DFT results

rev-vdW-DF2 predicts that monoclinic ReMoSe<sub>4</sub> in Cm, no. 8 has a volume of 20.3 Å³ per atom.

PBE gives orthorhombic Ni<sub>3</sub>Ru<sub>3</sub>Ta<sub>2</sub> in Pmmm, no. 47 a volume of 13.6 Å³ per atom.

PET-MAD-S 1.6 (machine-learned potential) gives LiZnN in P42/mmc a volume of 9.7 Å³ per atom. Measurements on LiZnN (F-43m) find a volume of 9.67 Å³/atom (diffraction).

MACE-MPA-0 (machine-learned potential) predicts that orthorhombic WSnS<sub>4</sub> in Imma, no. 74 has a volume of 22.2 Å³ per atom.

r2SCAN gives tetragonal ordered PtGe<sub>0.5</sub>Si<sub>0.5</sub> in P4/mmm, no. 123 (at 2 GPa) a volume of 15.4 Å³ per atom.

PBEsol gives InGaAlP3 in P3m1 a volume of 21.9 Å³ per atom.

PBEsol gives trigonal Zn<sub>2</sub>CdMgO<sub>4</sub> in P3m1, no. 156 (P3m1 site ordering, fraction of unlike pairs = 40%) a volume of 12.9 Å³ per atom.

PET-OMat-S (machine-learned potential) predicts that monoclinic GaCuCd<sub>4</sub>O<sub>6</sub> in P2/m, no. 10 (at 6 GPa) has a volume of 12.0 Å³ per atom.